First-principles data

Formula, Symmetry, Theory, Remark, Result, measured
SrMg2Ag2, I4/mmm, r2SCAN, -, volume 25 Å³ per atom, -
NaNbMoB6, R3m, r2SCAN, -, calculated band gap 0.0 eV, -
SrPtC3, P6/mmm, isotropic Eliashberg theory in r2SCAN, -, superconducting temperature by isotropic Eliashberg theory 0.0 K, -
hexagonal YGaO3, P63cm, r2SCAN, -, electron effective mass 0.41 electron masses, -
RbMgI3, R-3, r2SCAN+rVV10, -, calculated least direct gap 4.13 eV, -
6H-RbMgCl3, P63/mmc, r2SCAN+rVV10, -, density 2.87 g/cm³; energy above competing phases -10 meV/atom; cohesive energy 3.62 eV/atom, "density = 2.77 g/cm³ (6H, single crystal)"
Y2PI2, P-3m1, "phonons alone in PBEsol, at 300 K", -, mean free path of electrons at 300 K 11.3 nm, -
MgZnNBr, I212121, TASK, -, calculated excess of the least direct gap over the band gap in TASK 0.08 eV, -
YCo2H6, Fm-3m, PBEsol, -, magnetic moment 0.0 μB per atom, -
Na2ZnS2, Ibam, HSE06+D3, -, calculated least direct gap 3.76 eV; density 2.96 g/cm³; energy above competing phases 21 meV/atom, -
Mg3Cu2Sn3, P3m1, r2SCAN, -, redness a* less yellowness b* 42, -
Mg4BeSi10O25, Ccc2, "r2SCAN, of the electrons alone, at long wavelengths", -, refractive index 1.504; birefringence 0.016, -
LaY6Ni, P-3m1, r2SCAN, -, formation energy 0.0 eV per atom, -
LaTc2P2, I4/mmm, r2SCAN, -, formation energy -1.0 eV per atom, -
Bi3O2S2Cl, P4/nmm, HSE06, -, calculated band gap 1.3 eV, -
Zn3F7, Pmmm, PBEsol, -, density 4.07 g/cm³; states at Fermi level 0.33 per eV per atom, -
Al2Br3Cl3, P31m, r2SCAN+rVV10, -, magnetic moment 0.0 μB per atom, -
Rh2PbBi, P-6m2, r2SCAN, -, magnetic moment 0.0 μB per atom, -
La3LuSb2, P-4m2, r2SCAN, the magnetic order is undecided, magnetic moment 0.0 μB per atom, -
Li2ScZrN3, R3m, r2SCAN, -, density 4.33 g/cm³; energy above competing phases 24 meV/atom; cohesive energy 5.43 eV/atom, -
HfTaB4, P6/mmm, "r2SCAN, from the Fermi surface", -, mean plasma frequency 7.47 eV, -
GaSe, P-3m1, r2SCAN+D4, -, formation energy -0.7 eV per atom, GaSe (P-6m2): formation enthalpy = -159 kJ/mol (298 K)
RbBa2Nb3O10, P4/mmm, r2SCAN, -, volume 15 Å³ per atom, -
CsCuF4, I4/mcm, r2SCAN+rVV10, -, density 4.68 g/cm³; energy above competing phases 22 meV/atom; cohesive energy 3.64 eV/atom, -